ordered In0.5Ga0.5P0.25Sb0.75 in P3m1
functional: r2SCAN0
remark: doubtful
computed minimum direct band gap: 0.534 eV

PtHfS4 in P-3m1
functional: B3PW91
computed minimum direct band gap: 2.394 eV

C12H18Cd2Cl4N6S2 in P-1
functional: r2SCAN+D4
computed minimum direct band gap: 3.488 eV

SrTiV2O8 in P-3m1
functional: HSEsol
computed minimum direct band gap: 3.667 eV

SnBi4S4 in C2/m
functional: HSE06
computed minimum direct band gap: 0.209 eV

CH4P2S in P21212, under 0.5 GPa
functional: rVV10
computed minimum direct band gap: 1.231 eV

SbSeO in I4/mmm
functional: SCAN
remark: doubtful: the gap is so narrow that the bands may be crossed or inverted
computed minimum direct band gap: 0.213 eV

delafossite GaCuO2, [1-100]–[0001] shear strain: +1.12%
functional: HSE06
computed minimum direct band gap: 3.793 eV
elastic strain energy: 0.128 meV/atom
shear stress τ: 0.315 GPa
experiment: unstrained GaCuO2 (Pna21): band gap = 1.47 eV (powder, diffuse reflectance absorption edge)

Zn2PbSeTe2 in P3m1, under 2 GPa
functional: r2SCAN
computed minimum direct band gap: 0.862 eV

Ca3N2 in P63/mmc
functional: evGW@r2SCAN
computed minimum direct band gap: 2.460 eV
median photon energy hν for optical transitions: 5.564 eV
experiment: Ca3N2 (α, anti-bixbyite, Ia-3): band gap = 1.55 eV

C4H8N2O3 in P21, at 2 GPa
functional: HSE06+D3
computed minimum direct band gap: 6.174 eV
directional harmonic mean hole mass ⟨1/mh*⟩⁻¹: 1.967 mₑ

RaLi2GeSe4 in I-42m, -2.4% strain along the [100] axis, no transverse cell relaxation
functional: HSE06
computed minimum direct band gap: 2.427 eV
directional harmonic mean hole mass ⟨1/mh*⟩⁻¹: 0.809 mₑ
elastic strain energy: 3.106 meV/atom
axial stress under uniaxial loading (tensile positive): -1.543 GPa

PtN2 in Pa-3, -1.5% biaxial strain in the (111) plane
functional: HSE06
computed minimum direct band gap: 2.889 eV
directional harmonic mean hole mass ⟨1/mh*⟩⁻¹: 0.292 mₑ
elastic strain energy: 8.059 meV/atom
avg. in-plane stress (+ = tension): -9.591 GPa

SnPb4Se2Te3 in R3m
functional: PBEsol
computed minimum direct band gap: 0.301 eV

CaPbTe2 in P4/mmm
functional: SG4
computed minimum direct band gap: 0.924 eV

VInSrBaO6 in F-43m, same cell size and shape as BaSrCoVO6
functional: HSE06
computed minimum direct band gap: 3.691 eV